ordered Ge1.5Si1.5N4 in Cc, #9, (100) plane strained biaxially by +1%
functional: HSE06@PBE
theoretical band-gap energy: 4.5 eV

Pt3Fe2Ni in Pmm2, #25
functional: GGA-PBE
theoretical band-gap energy: 0.0 eV

BaIn2Al2 in Imm2, #44, (001) plane strained biaxially by +3.6%
functional: GGA-PBEsol
theoretical band-gap energy: 0.0 eV

Al4Te2SeS in P3m1, #156
functional: HSE06@PBE
theoretical band-gap energy: 1.5 eV

PbSnSeTe in P4/mmm, +1.5% biaxial strain in the (001) plane
functional: GGA-PBE
theoretical band-gap energy: 0.0 eV

Al4TeSe2S, two-dimensional (2D) nanosheet
functional: HSE06@PBE
theoretical band-gap energy: 2.3 eV

Pb2ZrTiO6 in Amm2, +1% uniaxial strain along [010]
functional: GGA-PBE
theoretical band-gap energy: 2.3 eV

CoCl2, sheet, +3.6% biaxial strain in its plane
functional: HSE06
theoretical band-gap energy: 4.3 eV

GeWO5 in I4mm, at 2 GPa
functional: HSE06@PBE
theoretical band-gap energy: 3.7 eV

ZrSi2O6 in C222, #21, in the GeSi2O6 lattice
functional: PBE0
theoretical band-gap energy: 6.8 eV

Mg3ZnSeTe3 in R3m, #160
functional: GGA-PBEsol
theoretical band-gap energy: 1.6 eV

ordered Ga0.4Al0.6As in R3m, #160
functional: HSE06
theoretical band-gap energy: 2.0 eV

Cs2AuTlI6 in P4/mmm, #123, under 8 GPa
functional: GGA-PBEsol
theoretical band-gap energy: 0.0 eV

PbLaScO4 in I4mm, -1.5% uniaxial strain along [001]
functional: r²SCAN
theoretical band-gap energy: 2.5 eV

LaBi2FeO6 in R3, #146
functional: SCAN
theoretical band-gap energy: 1.8 eV

MgAl2SnO6 in P-3m1, -3% biaxial strain in the (0001) plane
functional: HSE06
theoretical band-gap energy: 1.6 eV

Sr2AlTaO6 in C2/m, #12, +3% axial strain along [010] at fixed cross-section
functional: HSEsol
theoretical band-gap energy: 5.0 eV

ZrMoP in P-62m, +1.6% biaxial strain in the (0001) plane
functional: rSCAN
theoretical band-gap energy: 0.0 eV

ordered Ga0.75Al0.25Sb in P3m1, #156
functional: revPBE
theoretical band-gap energy: 0.2 eV

ordered Al1.5Ga0.5O3 in Cm, #8, (010)-plane biaxial strain: +4.5%, cell clamped out of plane
functional: HSE06@PBE
theoretical band-gap energy: 4.6 eV
experiment: Al1.5Ga0.5O3 (alloy, R-3c): band gap 7.88 eV (film, XPS energy-loss onset)

cubic perovskite LaAlO3, (001)-plane biaxial strain: +2.25%, cell clamped out of plane
functional: HSE06
theoretical band-gap energy: 4.6 eV
experiment: unstrained LaAlO3 (perovskite): band gap 5.6 eV (d-state bandgap)

HfIr3Rh3As4 in Amm2, #38
functional: GGA-PBEsol
theoretical band-gap energy: 0.0 eV

Ga5AlN6 in P3m1, #156, (0001) plane strained biaxially by +1.6%
functional: LDA
theoretical band-gap energy: 2.2 eV

Lu2ScAl9 in P-3m1
functional: GGA-PBEsol
theoretical band-gap energy: 0.0 eV

HfSiC2 in P6_3mc, #186
functional: HSE06@PBE
theoretical band-gap energy: 1.9 eV

TaVMoO8 in Cm, #8, under 5 GPa
functional: r²SCAN
theoretical band-gap energy: 1.3 eV

W2IrAg in Pmm2, #25
functional: PW91
theoretical band-gap energy: 0.0 eV

SiO2 in P6222, -3% biaxial strain in the (0001) plane
functional: HSE06@PBE
theoretical band-gap energy: 7.4 eV
experiment: unstrained SiO2 (P3221): optical gap 9.65 eV (low-loss EELS onset)

PdPt5 in P-6m2, #187
functional: AM05
theoretical band-gap energy: 0.0 eV

LiOH in P4/nmm, #129, (001) plane strained biaxially by -1%
functional: GW (G0W0 from PBE)
theoretical band-gap energy: 7.5 eV

ordered In0.5Al0.5N in P3m1, #156
functional: GW (G0W0 from LDA)
theoretical band-gap energy: 2.0 eV
experiment: In0.5Al0.5N (alloy, wurtzite, P63mc): optical gap 2.56 eV (film, sputtered on sapphire, degenerate n-type 10^20-10^21 cm-3, Burstein-Moss shifted)

Li2BiNbO6 in Amm2, #38, +3% [010] uniaxial strain
functional: LAK
theoretical band-gap energy: 0.8 eV